Calculations on rhombohedral ordered In0.2Ga0.6Al0.2P (R3m) (ε_biax = +2.25% in the (0001) plane, all other strains zero) with DFT (PBEsol) (remark: doubtful) yield a static dielectric constant ε0 of 13.2.
With DFT (PBE), we obtain for hexagonal MnS8Ta4 (P6_3/mmc) ((0001) biaxial strain, ε = -1.2%) (remark: doubtful) a density of states N(E) averaged over approximately EF ± 0.4 eV of 0.358 states/eV per atom and a spin polarization around the Fermi energy of 27.87 %.
Calculations on a sheet of ZrSe2 (+1.2% uniaxial strain along a shortest lattice vector) with PBE0@PBE yield a calculated band gap Eg of 1.90 eV.
Calculations on tetragonal PbTiO3 (P4mm) (+2.4% uniaxial strain along [100], other dimensions held) with HSEsol yield a calculated band gap Eg of 3.18 eV.
Calculations on BaTiTe2H2 (Pmm2) with PET-OMat-S (machine-learned potential) yield a heat of formation of -0.64 eV atom⁻¹.
Calculations on MgCdZn2O4 (P3m1) with WC (remark: doubtful: it includes the strain energy of another functional's geometry) yield a heat of formation of -1.69 eV atom⁻¹.
With DFT (PBE), we obtain for orthorhombic tantalum pentoxide (Pmmn) (P = 3 GPa) (remark: doubtful) a min. Ta–1NN distance of 1.907 Å.
With SevenNet-0 (machine-learned potential), we obtain for tetragonal CuF2Li (P4/mmm) (remark: doubtful: it relaxed to a cell whose proportions differ from the given one's by over 8%) a minimum optical phonon frequency ω_min at the Γ point (imaginary modes negative) of 83.42 cm-1.
Calculations on a 2D form of NbS3SeW (+1.5% in-plane uniaxial strain perpendicular to the shortest lattice vector, other dimensions fixed) with GFN1-xTB (tight binding) yield a density of states N(E) averaged over approximately EF ± 0.2 eV of 0.775 states/eV per atom, a strain energy of 1.687 meV/atom and a 2D uniaxial stress σ (positive in tension) of 1.096 N/m.
Calculations on MgMnTe2 (Cm) with DFT (PBEsol) yield a magnetic moment per atom of 0.00 μB per atom.
Calculations on Ni (Fm-3m) with r2SCAN meta-GGA yield a density of states N(E) averaged over approximately EF ± 0.2 eV of 1.237 states/eV per atom, an average Fermi velocity of 3.529 10⁵ m/s, a spin polarization around the Fermi energy of -77.08 %, a GH of 109.3 GPa, an aggregate Young's modulus Y (VRH) of 281.3 GPa and an elastic modulus C11 of 312.9 GPa. As measured, Ni (Fm-3m) has a shear modulus of 76 GPa (fcc), a Young's modulus of 200 GPa (fcc, 298 K) and a C11 of 248.1 GPa (fcc, 298 K).
With DFT (PBE), we obtain for PbSrNb2O6 (P4/mmm) a cell volume per atom of 13.5 Å³ per atom.
Calculations on tetragonal Co3Fe4Rh (P4/mmm) with DFT (PBEsol) (remark: without LO-TO splitting) yield a highest Γ-point phonon frequency of 302 cm-1.
Calculations on tetragonal CaCdHg6S8 (P-42m) with DFT (PBE) yield a calculated band gap Eg of 0.23 eV.
Calculations on tetragonal O6RbScTi2 (I-42m) (P = 5 GPa) with r2SCAN meta-GGA yield a volume strain εV of -2.455 %.
With GW (G₀W₀@PBE), we obtain for tetragonal lithium calcium germanate (I-42m) (ε_biax = -1.5% in the (001) plane, all other strains zero) a calculated direct band gap of 6.923 eV.
Calculations on orthorhombic zinc tin nitride (Pna2_1) with SevenNet-l3i5 (machine-learned potential) yield a cell volume per atom of 14.0 Å³ per atom.
With DFT (PBE), we obtain for rhombohedral Al3LuO6 (R3) (-0.8% uniaxial strain parallel to [1-100]) a cell volume per atom of 9.8 Å³ per atom.
With PET-MAD-S 1.6 (machine-learned potential), we obtain for spinel silicon nitride (P = 20 GPa) a cell volume per atom of 7.7 Å³ per atom. As measured, Si3N4 (P63/m) at ambient pressure has a volume of 10.39 Å³/atom (200 K, diffraction).
Calculations on orthorhombic Bi2FeO6Ru (Pmm2) with DFT-LDA (remark: doubtful) yield a calculated band gap Eg of 0.00 eV.
With DFT (PBE), we obtain for orthorhombic niobium pentoxide (Pmm2) ((001) biaxial strain, ε = +3%) an effective mass of electrons of 0.56 m_0. In the lab, Nb2O5 (α) shows an electron mass of 4 m_e (oxygen-deficient, n-type, Seebeck effect).
Calculations on Li5TiP3 (C2/c) with DFT-LDA (remark: doubtful: it includes the strain energy of another functional's geometry) yield a heat of formation of -0.77 eV atom⁻¹.
With HSE06@PBE, we obtain for triclinic Na4O5Te (P-1) (P = 8 GPa) a calculated direct band gap of 4.213 eV.
With PET-MAD-S 1.6+D3(BJ) (machine-learned potential), we obtain for tetragonal CdCl6Cs2Pb (P4/mmm) (ε_biax = +1% in the (001) plane, all other strains zero) a strain energy of 1.352 meV/atom and an average of the two in-plane principal stresses (tension taken as positive) of 0.648 GPa.
With PBE+D3(BJ), we obtain for hexagonal AlB2P3 (P-6m2) a density of states N(E) averaged over approximately EF ± 0.4 eV of 0.240 states/eV per atom.
Calculations on orthorhombic Ge7Pb (Pmm2) with r2SCAN meta-GGA yield a calculated band gap Eg of 0.00 eV.
Calculations on monoclinic Mo3N4Ta (P2/m) with DFT (PBE) yield a heat of formation of -0.56 eV atom⁻¹.
With DFT (PBEsol), we obtain for orthorhombic B4CoFe3 (Imm2) a magnetic moment per atom of 0.53 μB per atom.
With PET-OMAD-S (machine-learned potential), we obtain for Sr2HfZrO6 (P4/mbm) (-1.2% biaxial strain in the (001) plane) a cell volume per atom of 13.3 Å³ per atom.
With DFT (PBEsol), we obtain for orthorhombic ordered LiCl0.8Br0.2 (Immm) ((010) biaxial strain, ε = +2.4%) a strain energy of 3.366 meV/atom and an average of the two in-plane principal stresses (tension taken as positive) of 1.375 GPa.
With PET-OMAD-S (machine-learned potential), we obtain for cubic perovskite lead metastannate a cell volume per atom of 13.5 Å³ per atom. In experiments on PbSnO3 (Fd-3m), the volume is 15.39 Å³/atom (diffraction).
With DFT (PBEsol), we obtain for rhombohedral C2N3Zr5 (R-3m) ((0001) biaxial strain, ε = +1.5%) a cell volume per atom of 12.4 Å³ per atom.